First-principles data

At the PBE0 level, InTlCs2F6 (Fm-3m, no. 225) shows an E_f of -2.64 eV/atom.
At the r²SCAN level, Ni2MgGe (Fm-3m, no. 225) shows an E_f of -0.24 eV/atom.
According to r²SCAN, SnPdCa8O12 (R-3, no. 148) has an E_f of -2.68 eV/atom.
According to r²SCAN, Ta2Te3 (C2/m) has an E_f of -0.42 eV/atom.
At the r²SCAN level, AlZnCu3Ca3 (Cmc2_1, no. 36) shows an E_f of -0.19 eV/atom.
According to r²SCAN, ZnMn2Sr2P2O2 (I4/mmm, no. 139) has an E_f of -1.62 eV/atom.
According to r²SCAN+rVV10, Hf3Cd2Tl2S9 (C2/m, no. 12) has an E_f of -1.25 eV/atom.
At the r²SCAN level, orthorhombic TiGdO3 shows an E_f of -3.49 eV/atom.
According to GGA-PBE, Os2TaTi (Pmma, no. 51) has an E_f of -0.47 eV/atom.
According to GGA-PBE, Ag2GeS3 (Cmc2_1, no. 36) has an E_f of -0.23 eV/atom. As measured, it has a formation enthalpy of -198 kJ/mol (298 K, EMF).
At the r²SCAN+rVV10 level, MnCoS2 (P-3m1, no. 164) shows an E_f of -0.69 eV/atom.
At the r²SCAN+rVV10 level, MnSeO4 (Cmcm, no. 63) shows an E_f of -1.23 eV/atom.
At the GGA-PBE level, Hg3Cs2Te4 (Ibam, no. 72) shows an E_f of -0.53 eV/atom.
According to GGA-PBE, Ti3CrN4 (Pm-3m, no. 221) has an E_f of -1.39 eV/atom.
At the r²SCAN level, SrZnBiH (P3m1) shows an E_f of -0.63 eV/atom.
At the r²SCAN level, Na3CuC4 (R-3m) shows an E_f of 0.26 eV/atom.
According to r²SCAN, EuSrAs (I4/mmm, no. 139) has an E_f of -1.12 eV/atom.
At the r²SCAN level, OsZrTe (F-43m, no. 216) shows an E_f of -0.55 eV/atom.
According to r²SCAN+rVV10, MgP4 (P2_1/c, no. 14) has an E_f of -0.40 eV/atom.
At the HSE level, LuCu3S3 (R-3) shows an E_f of -1.02 eV/atom.
According to r²SCAN, Re3B (Pnma, no. 62) has an E_f of -0.21 eV/atom.
At the r²SCAN level, TiCrBN (Cmcm) shows an E_f of -1.22 eV/atom.
According to r²SCAN, ZrCoAs (R3m) has an E_f of -0.81 eV/atom.
According to r²SCAN, Al2Pd3La (P6/mmm, no. 191) has an E_f of -0.90 eV/atom.
At the HSEsol level, Sn3S2I2 (C2/m, no. 12) shows an E_f of -0.44 eV/atom.
According to r²SCAN, YKS2 (R-3m, no. 166) has an E_f of -2.19 eV/atom.
According to r²SCAN, NiWSi (Cmcm, no. 63) has an E_f of -0.42 eV/atom.
According to r²SCAN+U, LiFeO2 (Imma) has an E_f of -1.88 eV/atom. As measured, LiFeO2 (alloy, Fm-3m) has a formation enthalpy of -750.7 kJ/mol (solution calorimetry).
At the r²SCAN level, IrZrK2O6 (Fm-3m, no. 225) shows an E_f of -2.06 eV/atom.
At the HSEsol level, Ba(IO3)2 (Pa-3) shows an E_f of -0.98 eV/atom. In the lab, Ba(IO3)2 (C2/c) shows a formation enthalpy of -1027 kJ/mol, or -1.183 eV/atom (compiled standard thermochemical table).
At the r²SCAN+U level, Fe3Li4O8 (C2, no. 5) shows an E_f of -1.71 eV/atom.
According to r²SCAN, RuCsOBr4 (P4_2/mmc, no. 131) has an E_f of -0.95 eV/atom.